| Crystal | Space group | System | Functional | Remark | Calculated band gap [eV] | measured |
|---|---|---|---|---|---|---|
| Co4Al3Ge | Pmmm | -2% uniaxial strain along [001] | DFT-PBEsol | - | 0.00 | - |
| TiRuP2O8 | Amm2 | - | PBEsol+DMFT | - | 0.00 | - |
| WSe2 | P-6m2 | +3% biaxial strain in the (0001) plane | HSE06+D3 | - | 1.26 | WSe2 (phase not stated): band gap = 1.2 eV (indirect, bulk, p-type) |
| AlBiO3 | C2/m | +2% biaxial strain parallel to (001) | AM05 | - | 2.22 | - |
| ordered GaTe0.25Se0.75 | Cm | +1.6% axial strain in the [010] direction | HSE06+D3(BJ) | - | 1.42 | - |
| MnRh | Pm-3m | spins up-up-down | DFT (r2SCAN) | - | 0.00 | - |
| BaNb2O6 | Pbcn | - | hybrid DFT (HSE06) | - | 5.12 | BaNb2O6 (C2221): band gap = 3.84 eV (powder, diffuse reflectance) |
| InNbS3 | P21/m | +1% biaxial strain parallel to (100) | r²SCAN+D3(BJ) | - | 0.00 | - |
| Ta3W6Mo2 | C2/m | - | HSEsol | - | 0.00 | - |
| Cu2CrSe4 | I-42m | +2% axial strain along [001] at fixed cross-section | hybrid DFT (HSE06) | - | 0.88 | - |
| VFePdNi | P2/m | keeping the MnFePdNi lattice | TM | doubtful | 0.00 | - |
| CaZrSiGeO7 | P1 | -2.4% (001) biaxial strain, out-of-plane dimension fixed | hybrid DFT (HSE06) | - | 6.66 | - |
| 3R-TaSe2 | - | at 2 GPa | DFT (LDA) | - | 0.00 | TaSe2 (R3m) at ambient pressure: band gap = 0 eV (a metal, no gap) |
| tetragonal Cu2CdGeSe4 | - | +1.2% axial strain in the [110] direction | hybrid DFT (HSE06) | - | 0.83 | unstrained Cu2CdGeSe4 (I-42m): band gap = 1.29 eV (300 K) |
| SnGeCSi5 | P222 | -1.5% axial strain in the [001] direction | hybrid DFT (HSE06) | - | 0.00 | - |
| Sr2Au3AlGe4 | P-4m2 | -0.8% axial strain in the [001] direction | MS-B86bl | - | 0.00 | - |
| Fe7TlN2 | P4/mmm | - | WC | - | 0.00 | - |
| CdAsP | I212121 | - | r²SCAN+rVV10 | - | 0.80 | - |
| RbCrTe2O8 | P-3 | - | DFT-PBEsol | - | 0.23 | - |
| Ag4ZnCdO8 | F-43m | - | hybrid DFT (HSE06) | doubtful: the cells may be in different spin or electronic states, so their differences needn't come from the stated change | 0.00 | - |
| Sc5SiTe4 | I4/m | +4.5% biaxial strain parallel to (001) | DFT (r2SCAN) | - | 0.00 | - |
| Mg5AgIn | P4/mmm | - | HSEsol | - | 0.00 | - |
| Ti2TaIr | Ama2 | - | DFT-PBEsol | - | 0.00 | - |
| Ta5VCr2 | I4/mmm | - | r²SCAN-L | - | 0.00 | - |